First-principles data

Q: What does mBEEF give for Sn₂CdBr₆ in P3̄1m (remark: doubtful: it includes the strain energy of another functional's geometry)?
A: The formation energy is -0.91 eV per atom.

Q: What does N12 give for MgCuAlTe₃ in Cm?
A: The volume is 28.9 Å³ per atom.

Task: estimate the DFT-r2SCAN result for In₆P₄SbAs in C222.
Answer: lattice constant a 6.048 Å, lattice constant b 18.13 Å, lattice constant c 6.048 Å, density 5.055 g/cm³ and mean distance to the nearest neighbour 2.597 Å

Q: What does HSE03 give for δ-tungsten mononitride (remark: doubtful: it includes the strain energy of another functional's geometry)?
A: The energy relative to the Pnma structure is 132.5 meV/atom.

Q: What does WC give for α-cristobalite germanium oxide (+2% [100] uniaxial strain, lateral dimensions fixed)?
A: The calculated band gap is 3.53 eV.
Measurements on unstrained GeO2 (rutile, P42/mnm) find a band gap of 4.68 eV (10 K, optical absorption).

Task: estimate the MACE-MPA-0 (machine-learned potential) result for cadmium metaborate (CdB₂O₄) in I4/m.
Answer: formation energy -2.09 eV per atom

Q: What does DFT-PBEsol give for BaSrZr₂O₆ in Amm2 (-1% (100) biaxial strain)?
A: The energy relative to the unstrained cell is 3.490 meV/atom and the mean in-plane stress, positive in tension is -3.693 GPa.

Q: What does DFT-HSE06 give for vacancy-ordered double perovskite cesium hexabromotellurate (+1.5% [001] uniaxial strain, lateral dimensions fixed)?
A: The electron effective mass is 0.49 electron masses.

Q: What does DFT-r2SCAN give for L21 MnIr₂Si (remark: doubtful)?
A: The formation energy is -0.55 eV per atom.

Task: estimate the DFT (LDA) result for VMnCoGe in P4mm.
Answer: formation energy -0.26 eV per atom

Q: What does DFT-r2SCAN give for TiMo₂Al₂ in P4/mbm?
A: The volume is 15.5 Å³ per atom.

Task: estimate the SevenNet-l3i5 (machine-learned potential) result for Ti₂FePtCo₂Al₂ in P4̄m2.
Answer: shear modulus (Hill average) 51.83 GPa, Young's modulus (Hill average) 142.1 GPa, elastic constant C11 262.1 GPa, elastic constant C12 113.2 GPa, elastic constant C13 163.7 GPa and elastic constant C33 249.4 GPa

Q: What does LAK give for a freestanding sheet of silver monofluoride (AgF) (in-plane strain: -2%, biaxial)?
A: The calculated smallest direct gap is 2.099 eV.

Q: What does WC give for CaGeTe₂ in Fd3̄m?
A: The electron effective mass is 0.23 electron masses.

Task: estimate the DFT-HSE06 result for ScAuSn in Pnma (remark: doubtful: it includes the strain energy of another functional's geometry).
Answer: formation energy -0.65 eV per atom

Q: What does LAK give for HfMnPtRh in F4̄3m (remark: doubtful: it includes the strain energy of another functional's geometry)?
A: The formation energy is -0.88 eV per atom.